DFT results

compound & space group & case & functional & calculated band gap [eV] & measured \\
\hline
SnGeS4 & P-3m1 & +3.38% shear strain between [11-20] and [0001] & mBJ & 1.36 & - \\
ScCu3In2O6 & C2/m & +0.8% biaxial strain in the (001) plane & PBEsol & 1.09 & - \\
Li₂NbBiO₆ & R3 & +2% strain along [0001], no Poisson relaxation & PBE & 1.71 & - \\
YAlN₂ & R3m & - & HSE06 & 2.89 & - \\
wurtzite CdS & P63mc & -1.2% biaxial strain in the (0001) plane & PBE0@PBE & 2.81 & unstrained CdS (P63mc): band gap 2.4 eV (bulk) \\
ordered GeS₀.₂₅Se₀.₅Te₀.₂₅ & Pm & +2% (001) biaxial strain & rev-vdW-DF2 & 0.76 & - \\
RbGaO₂ & Fd3̄m & - & HSE06@PBE & 4.29 & - \\
TaSbO5 & Cmcm & at 4.5 GPa & HSE06@PBE & 3.58 & - \\
In₄GaAlP₆ & Cm & uniaxial [100] strain of -3% & rVV10 & 0.97 & - \\
HfNI & R3̄m & - & LDA & 0.85 & - \\
BeBrCl & Ima2 & uniaxial [001] strain of -1% & HSE06@PBE & 7.02 & - \\
SrBi2Ta2O9 & I4/mmm & -2% biaxial strain in the (001) plane & SCAN & 2.55 & unstrained SrBi2Ta2O9 (Cmc21): band gap 3.94 eV (photoconductivity) \\
ZrTi₂NiSi₄ & Pm & - & PBEsol & 0.00 & - \\
Mg5S4Se & R3m & - & r2SCAN+D4 & 3.46 & - \\
enargite (Cu₃AsS₄) & - & +0.5% (001) biaxial strain & PBE+D3(BJ) & 0.00 & unstrained Cu3AsS4 (Pmn21): band gap 1.24 eV \\
Pb₃In₅ & C222 & - & r²SCAN & 0.00 & - \\
ZrOSe & P4̄m2 & - & PBEsol & 0.82 & - \\
M'-YTaO4 & P2/c & -3% biaxial strain in the (100) plane & RPBE & 4.00 & YTaO4 (P2/c): optical gap 5.1 eV (at an unstated temperature, from absorption and luminescence, on a powder) \\
CdZnF4 & Cmmm & -3% uniaxial strain along [100], other dimensions held & HSE06@PBE & 5.37 & - \\
ordered In₀.₅Ga₀.₅P & P3m1 & - & PBE & 0.65 & In0.5Ga0.5P (alloy, F-43m): band gap 1.92 eV (298 K, totally disordered alloy, near 1:1 Ga:In) \\
27R-SiC & R3m & - & PBE & 2.02 & SiC (α, P63mc): band gap 3.0 eV (300 K) \\
Bi₃Sb₃Se₄S₂ & P3m1 & under an applied pressure of 3 GPa & r2SCAN+D3(BJ) & 0.00 & - \\
Ge₃Hf₃N₈ & P6̄ & - & LDA & 1.39 & - \\
PbGeSiO₆ & P2 & using the SnGeSiO₆ cell parameters & HSE06 & 3.09 & - \\
Ba2Hf2O5S & Pmmm & at 12 GPa & PBEsol & 1.98 & - \\
vacancy-ordered double perovskite Rb₂ZrCl₆ & - & - & r2SCAN0 & 5.97 & - \\
Pb3CdTe4 & R-3m & - & B3LYP & 1.03 & - \\
rock salt GaN & - & - & PBEsol & 0.29 & GaN (2H, P63mc): band gap 3.44 eV (direct) \\
Ag₃AsO₃ & R3c & +2% (0001) biaxial strain & PBE0@PBE & 3.83 & - \\
HfSn₃O₈ & I4̄2m & under an applied pressure of 7.5 GPa & HSE06@PBE & 3.64 & - \\
ordered Mg₀.₅Zn₀.₅TiO₃ & R3 & - & PBEsol & 3.06 & - \\
KCuZrS₃ & Cmcm & - & PBEsol & 0.58 & optical gap 1.4 eV (at an unstated temperature, by diffuse reflectance, on a powder) \\